Simulation summary

Zn3SeTe2 (P3m1, #156) | PET-OMAD-S (machine-learned potential) (remark: without LO-TO splitting) | top optical phonon: 214 cm-1
B2 CoFe (Pm-3m), -3.6% biaxial strain in the (001) plane | PBEsol | volume: 10.7 Å³/atom; vs experiment: unstrained CoFe (Pm-3m): volume 11.66 Å³/atom (diffraction)
HfSi5C6 (P3m1, #156) | SevenNet-l3i5+D3(BJ) (machine-learned potential) | shear modulus (Hill average): 74.37 GPa | Young's modulus (Hill average): 197.9 GPa | elastic constant C11: 346.1 GPa | elastic constant C12: 125.7 GPa | elastic constant C13: 96.53 GPa | elastic constant C33: 428.6 GPa
GaAl2Sb3 (Imm2, #44), +2% uniaxial strain along [010] | AM05 | hole mass (harmonic mean over directions): 0.116 m_e
TiNbC2 (R-3m, #166) | PBE | volume: 10.7 Å³/atom
Pb4Sn2S4TeSe (Amm2, #38), +1% biaxial strain in the (001) plane, other dimensions held | PBE | mean distance to the nearest neighbour: 2.831 Å | shortest distance from Se to its first shell of neighbours: 3.023 Å | longest distance from Se to its first shell of neighbours: 3.134 Å
MgGe2WO5 (P3m1), at 0.5 GPa | PBE (remark: doubtful) | density of states within about 0.2 eV of the Fermi level: 0.296 states/eV per atom
CoNi3O4 (Cmmm, #65), +1% uniaxial strain along [001] | HSEsol | largest spin moment on one atom: 2.626 μB
CoIn3 (P42/mnm, #136) | PBEsol | lattice constant a: 6.770 Å | lattice constant c: 7.005 Å | density: 8.346 g/cm³ | mean distance to the nearest neighbour: 2.584 Å | shortest distance from Co to its first shell of neighbours: 2.577 Å | longest distance from Co to its first shell of neighbours: 2.877 Å; vs experiment: a = 6.834, c = 7.092 Å (diffraction)
WZ AlAs | PBEsol | lowest optical phonon at the zone centre (negative if imaginary): 66.85 cm⁻¹
Cs2Pb2ClBr5 (Fmm2, #42) | r2SCAN | volume: 39.4 Å³/atom
hexagonal close-packed Al, started as hcp | PBE | elastic constant C13: 51.04 GPa | elastic constant C33: 112.0 GPa | elastic constant C44: 13.21 GPa | energy relative to the P63/mmc structure: 19.63 meV/atom | Poisson's ratio (Hill average): 0.363 | longitudinal speed of sound in a polycrystal: 6.167 km/s; vs experiment: Al (Fm-3m): Poisson's ratio 0.345 (isotropic), longitudinal speed of sound 6374 m/s (isotropic, derived from tabulated elastic moduli)